Simulation summary

BLYP gives Ti$_{3}$Si [P4$_{2}$/n] a density of electronic states g(E) within roughly 0.4 eV on either side of the Fermi level of 1.222 states/eV per atom.
PBE gives hexagonal WSi2 [P6222] (-4.5% biaxial strain in the (0001) plane) a mean atomic volume of 13 Å³ per atom. Experimentally, unstrained WSi2 (I4/mmm) has a volume of 13.48 Å³/atom (diffraction).
WC gives TaWS$_{2}$Se$_{2}$ [P3m1] ((0001) biaxial strain, ε = -1.5%) a density of electronic states g(E) within roughly 0.2 eV on either side of the Fermi level of 0.441 states/eV per atom.
PBE predicts that SnSiO4 [Pmma] (at 4.5 GPa) has a calculated E$_{g}$ of 2.4 eV.
rev-vdW-DF2 predicts that BP [P$\bar{6}$m2] (+2% equibiaxial strain in (0001), other strain components zero) has a lowest Γ-point phonon frequency excluding acoustic modes (imaginary reported as negative) of 40.56 cm-1.
PBE gives Pb2WO5 [Pnma] a mass per unit volume of 9.405 g/cm^3, an average nearest-neighbor distance of 2.058 Å, an a-axis length of 7.442 Å, a b-axis lattice constant of 5.584 Å, a cell parameter along the c axis of 11.53 Å and an avg. NN distance at the Pb site (10 neighbors) of 2.883 Å.
PBEsol predicts that Zr$_{3}$P$_{2}$S$_{3}$ [P$\bar{6}$2m] (-1.5% uniaxial strain parallel to [0001]) has a density of electronic states g(E) within roughly 0.2 eV on either side of the Fermi level of 0.187 states/eV per atom, a total energy per atom referenced to zero strain of 2.045 meV per atom and a stress along the uniaxial loading direction (positive for tension) of -2.078 GPa.
PBE+D3(BJ) predicts that Ga4TeSeS2 [P3m1] (+1% uniaxial strain along [1-100]) has a mean atomic volume of 24 Å³ per atom.
PBEsol predicts that SnSi$_{2}$ [I$\bar{4}$m2] ((001) biaxial strain, ε = -1.5%) has a perpendicular strain ε$_{⊥}$ along the (001) normal of 1.302 %.
HSE06 predicts that In4TeSe2S [Fmm2] (-3% biaxial strain in the (001) plane) has a calculated E$_{g}$ of 0.2 eV.
PBEsol predicts that MoGeSi [I4mm] has a polycrystalline shear modulus in the Voigt-Reuss-Hill approximation of 161.3 GPa, a Hill-averaged Young's modulus of 380.5 GPa, an elastic tensor component C$_{11}$ of 364.9 GPa, an elastic tensor component C$_{12}$ of 123.9 GPa, an elastic tensor component C$_{13}$ of 94.74 GPa and an elastic tensor component C$_{33}$ of 424.9 GPa.
PBE predicts that a sheet of Sb4S3Te3 (+0.5% biaxial strain in its plane) (remark: doubtful) has an electron affinity (EA) of 5.1 eV.
rev-vdW-DF2 gives Pb$_{4}$SiC$_{3}$ [P3m1] an a-axis length of 3.726 Å, a cell parameter along the c axis of 14.07 Å, a mass per unit volume of 8.764 g/cm^3, an average nearest-neighbor distance of 2.277 Å, a smallest first-neighbour distance of carbon of 1.753 Å and a d$_{max}$ from C to its first coordination shell of 2.615 Å.
PET-MAD-S 1.6+D3(BJ) (machine-learned potential) gives HfZr$_{2}$TiO$_{8}$ [Cmm2] ((001) biaxial strain, ε = +0.8%) a total energy per atom referenced to zero strain of 1.723 meV per atom and a mean in-plane stress (negative in compression) of 2.823 GPa.
PBEsol gives VNbO4 [Cmmm] a density of electronic states g(E) within roughly 0.2 eV on either side of the Fermi level of 0.571 states/eV per atom, an electron spin polarization in an energy window around E$_{F}$ of 82.51 % and a highest spin moment of any atom of 1.486 Bohr magnetons.
PET-MAD-S 1.6 (machine-learned potential) predicts that CaAl$_{2}$ [P6/mmm] (initial space group P6/mmm) (remark: without LO-TO splitting) has a highest Γ-point phonon frequency of 348 cm-1.